Simulation summary

Within evGW@r²SCAN, Cs₄Sn₃PbSb₄ (space group P3m1, trigonal) ((101̄0) in-plane biaxial strain of -0.8%) is found to have a theoretical band gap of 0.32 eV.
molybdenum(IV) sulfide (space group P4₂/mnm, tetragonal) was studied in LDA (remark: without LO-TO splitting), where its highest zone-center phonon frequency equals 495 cm-1. Measurements on MoS2 (P63/mmc) find a highest zone-centre phonon of 470 cm⁻¹ (300 K, infrared reflectivity).
Ti₃STe₅ (space group P3m1, trigonal) (at the lattice parameters of Hf₃STe₅) was studied in rVV10, where its mean distance to the nearest neighbour equals 2.770 Å and its mean distance from the Ti site to its first shell of neighbours equals 2.769 Å.
trifluorosilane (space group Cmc2₁, orthorhombic) (at 3 GPa) was studied in optB86b-vdW, where its theoretical band gap equals 8.34 eV.
Y₂ZrRh₃ (space group P3̄m1, trigonal) was studied in BLYP, where its density of states within about 0.2 eV of the Fermi level equals 0.644 states/eV per atom.
CoNi2Ga (space group P4/mmm) (-1% uniaxial strain along [001]) was studied in MACE-MPA-0 (machine-learned potential) (remark: without LO-TO splitting), where its highest zone-center phonon frequency equals 249 cm-1.
Be3ZnSe4 (space group P-43m) (+1.5% biaxial strain in the (110) plane, other dimensions held) was studied in mTASK, where its theoretical smallest direct gap equals 4.360 eV.
Within HSE06, chalcopyrite copper gallium selenide (at 0.5 GPa) is found to have a theoretical smallest direct gap of 1.395 eV. In experiments on CuGaSe2 (chalcopyrite, I-42d) at ambient pressure, the band gap is 1.68 eV.